Calculated properties

Formula	Space group	Theory	Remark	Formation energy per atom [eV per atom]	expt.
AlGaIn₂P₄	R3m, rhombohedral	DFT-r2SCAN	-	-0.5	-
B2 AlPd	Pm$\bar{3}$m, no. 221	PET-MAD-S 1.6 (machine-learned potential)	-	-0.9	AlPd (phase not stated): formation enthalpy = -180 kJ/mol, or -0.95 eV/atom
KLaNb$_2$O$_6$	P4/mmm, no. 123	r2SCAN+rVV10	doubtful: it includes the strain energy of another functional's geometry	-3.1	-
CsMgNaSe$_2$	P$\bar{4}$m2, no. 115	DFT-PBEsol	-	-0.8	-
MgNb$_2$O$_6$	P2$_1$2$_1$2, no. 18	SevenNet-0+D3(BJ) (machine-learned potential)	-	-2.7	MgNb2O6 (Pbcn): formation enthalpy = -2576 kJ/mol (powder, DSC heat of reaction of MgO with Nb2O5)
CoRu$_2$Sn	P4$_2$/mmc, no. 131	DFT-PBEsol	-	0.2	-
ordered Ga$_{0.5}$Al$_{0.5}$As	P3m1, no. 156	DFT (LDA)	-	-0.4	-
IrPbTh	P$\bar{6}$2m, no. 189	DFT-r2SCAN	-	-0.7	-
Re$_4$S$_3$Se$_2$Te$_3$	P3m1, no. 156	DFT-PBEsol	doubtful: it includes the strain energy of another functional's geometry	0.0	-
WSSe	R3m	DFT (LDA)	doubtful: it includes the strain energy of another functional's geometry	-0.8	-
Al$_3$B$_3$N$_5$P	Amm2, no. 38	rev-vdW-DF2	-	-0.6	-
LaMg$_2$O$_6$Ta	P4/mmm, no. 123	DFT-PBEsol	-	-2.0	-
YSc2InN4	I-4m2	PET-MAD-S 1.6 (machine-learned potential)	-	-1.6	-
Li$_2$NbO$_6$Ta	R$\bar{3}$, no. 148	DFT-PBE	doubtful: it includes the strain energy of another functional's geometry	-2.7	-
Bi$_2$PbSn	P3m1, no. 156	DFT-PBE	-	0.1	-
VAlSe3	R32	LAK	doubtful: it includes the strain energy of another functional's geometry	-0.8	-